Calculations on ordered GeS0.5Se0.25Te0.25 (No. 6) ((001) plane strained biaxially by +2%) with GW (G₀W₀@PBE) yield a calculated minimum direct band gap of 1.112 eV.

With optB88-vdW, we obtain for ordered In0.5Ga0.5P0.5As0.5 (No. 156) (at a pressure of 4 GPa) a min. optical phonon freq. at Γ (imag. as negative) of 49.55 cm⁻¹.

With LDA, we obtain for rock-salt silver monochloride (remark: without LO-TO splitting) an ω_max(Γ) of 132 cm⁻¹. In the lab, AgCl (Fm-3m) shows a highest zone-centre phonon of 119 cm⁻¹ (25 K, far-infrared reflection).

Calculations on K3TaO8 (No. 121) ((001) plane strained biaxially by +1.5%) with r2SCAN+D3(BJ)-ATM yield a calculated minimum direct band gap of 4.152 eV.

Calculations on GeSc2SeTe3 (No. 44) (under uniaxial strain of +3% in the [001] direction) with PBEsol yield an E_strained − E_unstrained of 6.679 meV per atom and an applied uniaxial stress (σ > 0 for tension) of 2.188 GPa.

Calculations on TaZr2C2N (No. 156) with PET-OMAD-S (machine-learned potential) yield an elastic stiffness constant C44 of 179.9 GPa, a ν_H of 0.243, a polycrystalline longitudinal sound velocity of 6.884 km s⁻¹, a transverse elastic wave velocity in the polycrystal of 4.013 km s⁻¹ and a Debye temperature (elastic) of 581.7 K.

Calculations on VNbO4 (No. 51) with PBE yield a distance from V to its farthest first-shell neighbor of 2.036 Å.

Calculations on potassium scandium tetrafluoride (No. 119) (same cell size and shape as KGaF4) with HSE03 yield a calculated minimum direct band gap of 8.297 eV.

Calculations on AgZn3 (No. 187) ((0001) plane strained biaxially by +1.2%) with r2SCAN yield a mean in-plane stress σ_∥ (positive = tensile) of 2.006 GPa.

With SevenNet-l3i5 (machine-learned potential), we obtain for ordered ScIn0.5Ga0.5O3 (No. 146) ((0001) plane strained biaxially by -1.2%) a volume of 12 A^3/atom.

Calculations on K2TaBiO6 (No. 225) with MACE-MPA-0 (machine-learned potential) yield an incompressibility of 121 GPa.

Calculations on Pb4SSe3 (I4/mmm) (+0.75% uniaxial strain along [001]) with PBEsol yield a ⟨ε_⊥⟩ of -0.065 %.